| crystal | symmetry | system | theory | remark | formation enthalpy [eV atom⁻¹] | observed |
|---|---|---|---|---|---|---|
| Li₆MgCl₈ Suzuki phase | - | - | MACE-MPA-0 (machine-learned potential) | - | -1.9 | - |
| Co₂CuAl₂ | P3m1, no. 156 | - | MACE-MPA-0 (machine-learned potential) | - | -0.2 | - |
| RuCo₃Si₈ | Cmmm, no. 65 | - | r2SCAN meta-GGA | doubtful: it includes the strain energy of another functional's geometry | -0.4 | - |
| InSc2AlN4 | I-4m2 | - | DFT-LDA | doubtful: it includes the strain energy of another functional's geometry | -1.4 | - |
| wurtzite aluminium antimonide | - | Cmc2₁ starting structure | WC | - | -0.1 | AlSb (F-43m): formation enthalpy = -50.4 kJ/mol |
| MnGe₂Cr₂O₆ | Pnnm, no. 58 | - | PBE+U | - | -1.8 | - |
| Ta3WO8 | Cmmm | - | r2SCAN meta-GGA | - | -2.6 | - |
| C14 YOs₂ | - | - | SevenNet-0 (machine-learned potential) | - | -0.3 | formation enthalpy = -74.4 kJ/mol (powder, direct synthesis calorimetry at 1473 K) |
| Pd₂Ni₆GeSi₇ | Pm, no. 6 | - | MS2 | doubtful: it includes the strain energy of another functional's geometry | -0.4 | - |
| NbPtTe₄ | P2/m, no. 10 | - | LAK | doubtful: it includes the strain energy of another functional's geometry | -0.2 | - |
| Heusler TiRu2Al | Fm-3m | - | DFT (PBEsol) | - | -0.7 | - |
| HfV₂SnO₈ | I4̄2m, no. 121 | - | PBE+U | - | -2.6 | - |
| Ga₆N₅P | Cm, no. 8 | - | PET-MAD-S 1.6 (machine-learned potential) | - | -0.5 | - |
| K3Cr2O2F7 | C2/c | - | PBE+U | - | -2.7 | - |
| Rh₃Pd₂Ni₂ | R3m, no. 160 | - | MACE-MPA-0 (machine-learned potential) | - | 0.0 | - |
| Ge2SSe | R-3m | - | SevenNet-l3i5 (machine-learned potential) | - | -0.2 | - |
| Ca₃CdCu₂O₆ | P2/m, no. 10 | - | PBE+D3(BJ) | doubtful: it includes the strain energy of another functional's geometry | -1.8 | - |
| BaAlPb | P6̄m2, no. 187 | - | DFT (PBEsol) | - | -0.3 | - |
| YCo₄B | P6/mmm, no. 191 | - | PET-OMat-S (machine-learned potential) | - | -0.3 | - |
| TiMoGe₂Si₂ | C2, no. 5 | - | DFT (PBEsol) | doubtful: it includes the strain energy of another functional's geometry | -0.4 | - |
| Ni₃Pt | R3̄m, no. 166 | - | DFT-LDA | doubtful: it includes the strain energy of another functional's geometry | 0.1 | - |
| NaP | P4/mmm | - | PET-OMat-S (machine-learned potential) | - | -0.1 | - |
| CsSrI3 | Pm-3m | - | TPSS | - | -1.8 | - |
| K2Zn3N2Te | P6/mmm | - | MACE-MPA-0 (machine-learned potential) | - | -0.2 | - |
| PdMoS₄ | Imma, no. 74 | - | PET-OMat-S (machine-learned potential) | - | -0.3 | - |
| HfTi₅Si₆ | Pmmm, no. 47 | - | DFT (PBE) | doubtful: it includes the strain energy of another functional's geometry | -0.5 | - |
| LaYN₂ | P4/mmm, no. 123 | - | PET-MAD-S 1.6 (machine-learned potential) | - | -1.7 | - |
| LuTaO₄ (lutetium orthotantalate) | I4₁md, no. 109 | - | DFT (PBE) | - | -3.2 | - |
| TiZr2TaSi4 | Pmmm | - | DFT (PBE) | doubtful: it includes the strain energy of another functional's geometry | -0.4 | - |
| ZrSnSe₄ | Imma, no. 74 | - | r2SCAN meta-GGA | - | -0.9 | - |
| Si₅C₄Ge | Cm, no. 8 | - | PET-OMAD-S (machine-learned potential) | - | 0.0 | - |
| Sn2GeSi5 | Pm | - | r2SCAN meta-GGA | doubtful: it includes the strain energy of another functional's geometry | 0.1 | - |